Simulation summary

When CuInZrS3 in Cmcm is calculated with r²SCAN+SOC (remark: The undoped crystal's own electrons and holes change the coefficient by 10 μV/K or more up to 10¹⁸ per cm³ at 600 K and up to 10¹⁹ at 900 K, and the second set's often at heavier doping and lower temperature too. Those values hang on the gap, and on giving electrons and holes the same relaxation time. r2SCAN usually makes a gap too narrow. HSE06 gives these bands a gap of 1.14 eV), the intrinsic Seebeck coefficient along the a axis at 300 K is -832 μV K⁻¹ and the undoped b-axis Seebeck coefficient at 300 K is 1133 μV K⁻¹.
Experiment gives Ag2CdGeS4 (orthorhombic, Pna2_1, Pna21) a band gap of 2.32 eV. Experiment gives Ag2CdGeS4 (Pna21) a band gap of 2.32 eV (UV/vis/NIR diffuse reflectance). When wurtz-stannite Ag2CdGeS4 is calculated with GW (G0W0 from r²SCAN), the calculated min. direct gap is 2.03 eV, the calculated band gap with SOC is 2.02 eV and the calculated minimum direct band gap with spin-orbit coupling is 2.02 eV.
We ran DD-RSH-CAM on a B-on-Se antisite defect (B_Se) in chalcopyrite CuBSe2 (remark: further charges may be stable) and found that its acceptor level (0/−1) above Ev is 0.71 eV, its acceptor level (0/−1) below Ec is 1.94 eV, its transition level (−1/−3) above Ev is 1.95 eV and its transition level (−1/−3) below Ec is 0.70 eV.
When the 189Os Mössbauer spectrum of C12H8Cl2N2O2Os in Pc, #7 is calculated with r²SCAN+rVV10, the eQV_zz(Os) is 26.09 mm/s, the EFG Vzz (Os) is 36.6 ×10²¹ V/m² and the asymmetry parameter η of the Os EFG tensor is 0.07.
When interstitial B in γ-BiB3O6 in P21/c is calculated with HSE06, the transition level (+3/+1) above Ev is 3.26 eV and the transition level (+3/+1) below Ec is 1.68 eV.
When Li2TaO3 in Immm is calculated with r2SCAN, the fraction of daylight transmitted by a 10-nm-thick film is 86 %.
We ran r²SCAN+rVV10 shifted to the HSE06 gap on Rb2IBr8 in P-1, #2 and found that its direct-transition absorption coefficient α(589 nm) is 6.1 per μm.
When BaIrGa in P4/nmm, #129 is calculated with r²SCAN+rVV10, the absolute value of eQV_zz/h at the iridium nucleus is 526 MHz and the highest Ir NQR frequency is 263 MHz.
When Tm3Co11B4 in P6/mmm, #191 is calculated with r2SCAN, the percent spin polarization at the Fermi level excluding 4f moments is -34.
When NaInGe2O6 pyroxene is calculated with r2SCAN, the one-dimensional rms displacement of Na atoms at 0 K is 0.071 angstrom, the one-dimensional rms displacement of In atoms at 0 K is 0.033 angstrom, the one-dimensional rms displacement of Ge atoms at 0 K is 0.036 angstrom and the one-dimensional rms displacement of O atoms at 0 K is 0.058 angstrom.
We ran r²SCAN+SOC on TaFe2Pt9 in P4/mmm, #123 and found that its magnetocrystalline anisotropy energy per unit volume is 0.71 MJ/m³ and its MAE is 0.40 meV per magnetic atom.
When NASICON-type TlTi2(PO4)3 (T/K = 300) is calculated with r2SCAN, the mode-heat-capacity-weighted average anharmonic linewidth as a percentage of frequency is 2.8.
When the 197Au Mössbauer spectrum of Sc2AuZn in Pmmn is calculated with r2SCAN, the gold quadrupole splitting Δ is 1.11 mm/s, the EFG Vzz (Au) is 10.1 ×10²¹ V/m² and the asymmetry parameter η of the Au EFG tensor is 0.46.
We ran r²SCAN+SOC on NiPt2Cu2 in C2/m, #12 and found that its magnetocrystalline anisotropy energy per unit volume is 1.35 MJ/m³, its MAE is 0.55 meV per magnetic atom, its magnetic anisotropy field HK is 16 T and its BH_max limit is 9 kJ/m³.
We ran HSE06+SOC on holes in Sr5Nb4O15 in P-3c1, #165 (remark: The holes are so heavy that they may hop rather than move in bands, which the calculation assumes) and found that its Seebeck coefficient at 900 K and a carrier concentration of 1e+18 cm⁻³ is 848 μV K⁻¹, its Seebeck coefficient at 900 K and a carrier concentration of 1e+19 cm⁻³ is 650 μV K⁻¹, its Seebeck coefficient at 900 K and a carrier concentration of 1e+20 cm⁻³ is 451 μV K⁻¹ and its Seebeck coefficient at 900 K and a carrier concentration of 1e+21 cm⁻³ is 252 μV K⁻¹.
We ran r2SCAN on Ti3RuSe6 in R-3 and found that its universal anisotropic index is 0.32.